Mg2Ag5 (space group No. 71) | EAM (force field) (remark: doubtful: it relaxed to a cell whose proportions differ from the given one's by over 8%) | bulk modulus 66 GPa
MgMnS2 (space group Cm), (010) surface, 5.5 Å film | PBE (remark: not the ground state) | net magnetic moment 1.25 μB/atom
GaInO3 (space group R-3) | MACE-MPA-0 (machine-learned potential) | formation energy -1.84 eV/atom
Ga3P2As (space group P3m1), (11-20) surface, 7.9 Å film | PBEsol | electron affinity 4.12 eV
Ga5AlAs6 (space group R3), neutral As vacancy (site 4 of 4), 48-atom cell | HSE06+D3(BJ) (remark: doubtful: the step to a band edge, which was taken from another method's bands, may not hold here) | theoretical widest gap near the Fermi level 1.206 eV | theoretical gap between filled and empty levels 0.000 eV
rhombohedral Sb2Se3, 2D sheet, 3L | PBE+D3(BJ) | cleavage energy 0.42 J/m2
monoclinic TiO | PBEsol | lattice constant a 9.207 Å | lattice constant b 4.123 Å | lattice constant c 5.761 Å | density 5.082 g/cm³ | mean distance to the nearest neighbour 2.019 Å | β of the conventional cell 107.4 °; vs lab value: a = 9.342 Å (polycrystal, powder XRD, on the paper's own axes), density = 4.93 g/cm³ (α, monoclinic, theoretical density)
(010)-oriented CoAl6 surface (space group No. 71), slab thickness = 5.6 Å | PBE | work function 4.36 eV
chalcopyrite CuAlSe2 (space group No. 122) | PBEsol | volume 21.3 Å³/atom; vs lab value: volume = 21.54 Å³/atom (diffraction)
NiGe, thin film exposing the (100) face, approx. thickness 8 Å, Al instead of the outermost Ge | PBE | work function 4.01 eV
(010)-oriented marcasite-type OsP2 surface, slab thickness = 17.7 Å | PBEsol | electron affinity 4.93 eV
Ga2Se3, thin film exposing the (010) face, approx. thickness 12 Å, S instead of the outermost Se | PBE0@PBE | ionization energy 6.49 eV
B2 CoAl (space group Pm-3m), (110) surface, 14.1 Å film | PBE | work function 4.87 eV
WSeTe (space group No. 186), 2D sheet, 2L | PBE+D3(BJ) | mean distance to the nearest neighbour 2.605 Å | height between the outermost atoms 10.15 Å | mean spacing of the layers 6.640 Å
6R-CaSi2 (space group R-3m), (11-20) surface, 7.8 Å film | r2SCAN | work function 3.59 eV
(11-20)-oriented BiRuO3 surface (space group No. 161), slab thickness = 11.6 Å | r2SCAN | work function 4.77 eV